Simulation summary

formula  space group  system  experiment  theory  remark  result
MgZnSn  Cmc21  Cd_Zn, 1-in-8 replacement  -  r2SCAN  -  substitution energy 0.23 eV
Pu2Ni2Sn  P4/mbm  (100) facet, 7.0 Å slab  -  PET-OMat-S (machine-learned potential)  not the ground state  specific surface energy 1.22 J m⁻²
Tl2Cu2HfSe4  C2/m  (010) facet, 5.8 Å slab  -  r2SCAN  -  specific surface energy 0.44 J m⁻²
Ta4NbMo2  Cmmm  -  -  OFR2  -  atomic volume 17.5 Å³/atom
CsLaTe2  R3m  (11-20) surface, 9.3 Å film  -  HISS  -  computed direct band gap 2.724 eV
MgO  P63mc  -  MgO (Fm-3m): volume = 9.35 Å³/atom (300 K, diffraction)  PBEsol  -  atomic volume 11.9 Å³/atom
VCl3  C2/m  sheet, 1 layer  -  HSE06+D3(BJ)  doubtful  electron affinity (EA) 5.33 eV
Mo2CoB2  -  (100) film, about 11 Å thick, with Ni for the outermost Co  -  PBEsol  -  computed VBM–CBM gap 0.00 eV
Zn2Ga2N2SO  Pm  -  -  r2SCAN  -  directional harmonic mean hole mass ⟨1/m_h*⟩⁻¹ 0.441 m_e; energy of mixing ΔE_mix (reference states: ZnGaNO and ZnGaNS, both in space group Pmc21) 72.83 meV per atom
KTlI2  C2/m  -  -  HSE06  -  effective mass of electrons 0.41 m_e
WIrRh2  Amm2  Rh_W (q = 0) (site 1 of 2), 32-atom host supercell  -  r2SCAN+SOC  -  average DOS within approximately ±0.4 eV of the Fermi level 0.794 states/eV per atom
Pt5Al  P4/mmm  (110) facet, 3.9 Å slab  -  HSE06  -  average DOS within approximately ±0.2 eV of the Fermi level 0.510 states/eV per atom
La4PdPSeS  P2/m  -  -  PBEsol  -  average DOS within approximately ±0.4 eV of the Fermi level 0.613 states/eV per atom; Voigt–Reuss–Hill shear modulus 33.47 GPa; Hill-averaged Young's modulus 87.68 GPa; highest phonon frequency at q = 0 for the cell used in the calculation 265.9 cm⁻¹; energy of mixing ΔE_mix (reference states: La4PdPS2 and La4PdPSe2, both in space group P2/m) 1.271 meV per atom; Hill-averaged Poisson ratio 0.310
GdCu2In  -  (110) thin film, ~9 Å thick, outermost Gd replaced by Hf  -  PBEsol  -  mean nearest-neighbour distance 2.713 Å; thickness t measured between outermost atomic centres 7.004 Å; nearest-neighbor distance between a substituted site and the rest of the film 2.601 Å
chalcopyrite MgSiP2  I-42d  Mo substituting for Mg, 6.25% Mo  -  r2SCAN  -  cell parameter a 5.675 Å; unit-cell edge length c 10.33 Å; average bond length at the dopant site (4 nearest neighbors) 2.373 Å; change in cell volume per atom -0.316 %
K2PbHgCl6  R3  Sr_K (site 2 of 2), 1-in-6 replacement  -  PET-OMat-S (machine-learned potential)  -  substitution energy -1.90 eV
Co7Ni5  Pmm2  V_Co (q = 0) (site 1 of 5), 36-atom host supercell  -  r2SCAN  -  average DOS within approximately ±0.4 eV of the Fermi level 0.978 states/eV per atom; spin polarization near the Fermi level -73.92 %; M_tot per cell 46.84 μB; highest spin magnetic moment among all atomic sites 1.932 μB
Zr2TiC2  C2/m  (010) facet, 4.7 Å slab  -  HSE06  -  computed VBM–CBM gap 0.00 eV
B2 RuAl  Pm-3m  Bi substituting for Ru, 1 in 16  -  r2SCAN+rVV10  -  average DOS within approximately ±0.4 eV of the Fermi level 0.557 states/eV per atom
epsilon-Fe2N-type W2C  -  Sc_W, 1-in-18 replacement  -  HSE06  -  substitution energy -1.74 eV
Ti2O3  -  (11-20) thin film, ~8 Å thick, outermost O replaced by S  -  v2-sregTM  -  average DOS within approximately ±0.2 eV of the Fermi level 0.477 states/eV per atom
Cs3K2AuAs2  -  (11-20) thin film, thickness t ≈ 9 Å (ordered-cell indices)  -  HISS+SOC  -  computed VBM–CBM gap 0.61 eV
B2 NpAs  -  (110) facet, 14.6 Å slab  -  r2SCAN  doubtful: it includes the strain energy of another functional's geometry  specific surface energy 0.64 J m⁻²
BaIr2Ga3  Cmcm  Al_Ga (6-fold site), 1-in-12 replacement  -  SevenNet-l3i5 (machine-learned potential)  -  substitution energy -0.63 eV
SrTa4O11  P6322  Mg_Ta (site 2 of 2), 1-in-8 replacement  -  sX-LDA  -  computed HOMO-LUMO gap 0.853 eV; M_tot per cell 3 μB; highest spin magnetic moment among all atomic sites 0.826 μB
CaScSb  P4/nmm  V_Sb (q = 0), 24-atom cell, chemical potentials of the pure elements  -  r2SCAN  -  formation enthalpy 4.06 eV
Sr2MgZn  Fm-3m  (110) surface, 11.2 Å film  -  r2SCAN  -  workfunction 2.82 eV
Mn3AuN  Pm-3m  As_N, 1-in-8 replacement  -  mTASK  not the ground state  average DOS within approximately ±0.4 eV of the Fermi level 0.318 states/eV per atom; spin polarization near the Fermi level -19.78 %; M_tot per cell 92.95 μB; highest spin magnetic moment among all atomic sites 4.028 μB
Au4In4Bi3Sb  Cm  In_Au (q = 0) (next to 5 In and 3 Sb), 36-atom cell, chemical potentials of the pure elements  -  HSE06  doubtful: it includes the strain energy of another functional's geometry  formation enthalpy 0.95 eV
CdHg2Zn2Te5  R3m  (010) facet, 4.5 Å slab  -  PBEsol  -  VBM depth below vacuum 5.24 eV
RhPdO2  R-3m  (10-10) surface, 3.5 Å film  -  HSE06  -  average DOS within approximately ±0.2 eV of the Fermi level 0.573 states/eV per atom
Ti3Pt2PdZnIn2  Amm2  Zn_Ti (q = 0) (site 2 of 2), 27-atom cell, chemical potentials of the pure elements  -  HSE06  doubtful: it includes the strain energy of another functional's geometry  formation enthalpy 0.98 eV